DFT results

| Compound | Symmetry | System | Method | Remark | Result | lab value |
|---|---|---|---|---|---|---|
| Fe2NiZnC | P4/mmm | spins 120° spiral | AM05 | - | density of states within about 0.4 eV of the Fermi level 0.871 states/eV per atom; largest spin moment on one atom 1.419 μB; energy relative to the parallel start 21.79 meV per Fe atom | - |
| Co$_6$Zn$_3$Al$_2$Ga | Cmmm, #65 | lattice fixed to that of Ir$_6$Zn$_3$Al$_2$Ga | hybrid DFT (HSE06) | - | density of states within about 0.4 eV of the Fermi level 0.336 states/eV per atom | - |
| Ti3Co2Ni | C2/c | -2.25% uniaxial strain along [001] | DFT (r2SCAN) | - | density of states within about 0.4 eV of the Fermi level 0.598 states/eV per atom; energy relative to the unstrained cell 5.020 meV/atom; uniaxial stress, positive in tension -5.016 GPa | - |
| Zr$_4$TiTaN$_6$ | Amm2, #38 | biaxial ε$_∥$ = +2%, (100) plane | SOGGA11 | - | density of states within about 0.4 eV of the Fermi level 0.332 states/eV per atom | - |
| PdAgCuS$_4$ | Imma, #74 | - | BEEF-vdW | - | density of states within about 0.4 eV of the Fermi level 0.529 states/eV per atom | - |
| ordered Ti$_{0.75}$Zr$_{0.25}$S$_{0.75}$Se$_{1.25}$ | Cm, #8 | pressurized to 4 GPa | r²SCAN+D3(BJ) | doubtful: the average over energy may be far from the value at the Fermi level itself, and can even change the other way | density of states within about 0.4 eV of the Fermi level 0.242 states/eV per atom | - |
| TaNb$_2$Si$_6$ | C222, #21 | - | r²SCAN+rVV10 | - | density of states within about 0.4 eV of the Fermi level 0.295 states/eV per atom | - |
| MoCo$_5$Pt$_6$ | Immm, #71 | pressurized to 6 GPa | DFT-PBEsol | - | density of states within about 0.4 eV of the Fermi level 1.127 states/eV per atom; spin polarisation near the Fermi level -50.90 %; largest spin moment on one atom 1.812 μB | - |
| Ba$_2$SrScTi$_2$O$_9$ | P-3m1, #164 | - | mBEEF | - | density of states within about 0.4 eV of the Fermi level 0.516 states/eV per atom | - |
| niobium(IV) selenide | Pa-3, #205 | - | rev-vdW-DF2 | - | density of states within about 0.4 eV of the Fermi level 1.154 states/eV per atom; shear modulus (Hill average) 27.92 GPa; Young's modulus (Hill average) 76.83 GPa; energy relative to the trigonal prismatic (2H) structure 429.3 meV/atom; Poisson's ratio (Hill average) 0.376; longitudinal speed of sound in a polycrystal 4.678 km/s | - |
| C6H12AgN2O8 | P-1, No. 2 | - | r²SCAN+D3(BJ) | - | density of states within about 0.4 eV of the Fermi level 0.097 states/eV per atom; shear modulus (Hill average) 7.23 GPa; Young's modulus (Hill average) 19.11 GPa; Poisson's ratio (Hill average) 0.322 | - |
| cobalt difluoride | Pa-3, #205 | uudd state | DFT-PBEsol | - | density of states within about 0.4 eV of the Fermi level 1.294 states/eV per atom; largest spin moment on one atom 2.596 μB; energy relative to the parallel start 37.31 meV per Co atom | CoF2 (rutile, P42/mnm): ordered moment 2.57 μB (powder, for Co, neutron diffraction) |